Computed values

| compound | space group | system | functional | volume [Å³ per atom] | observed |
|---|---|---|---|---|---|
| cubic perovskite NaMgF$_{3}$ | - | - | PBEsol | 11.9 | NaMgF3 (Pnma): volume = 11.21 Å³/atom (200 K, diffraction) |
| ZnSc$_{2}$S$_{4}$ | Fd-3m, No. 227 | - | MACE-MPA-0 (machine-learned potential) | 21.0 | - |
| ordered W$_{0.5}$Mo$_{0.5}$Se$_{2}$ | Pmn2$_{1}$, No. 31 | - | PBE+D3(BJ) | 20.3 | - |
| InGa$_{2}$Al$_{3}$Sb$_{6}$ | Pm, No. 6 | - | PBEsol | 29.9 | - |
| ordered W$_{0.5}$Mo$_{0.5}$STe | P-6m2, No. 187 | - | LDA | 20.4 | - |
| Hf$_{2}$ZrVO$_{8}$ | Pmm2, No. 25 | - | PBE | 10.9 | - |
| ordered PbZr$_{0.5}$Ti$_{0.5}$O$_{3}$ | I4mm, No. 107 | - | PBE | 14.0 | - |
| Hf$_{3}$P$_{2}$S$_{3}$ | P-62m, No. 189 | uniaxial strain ε = +3.6% along [11-20] | PBEsol | 19.0 | - |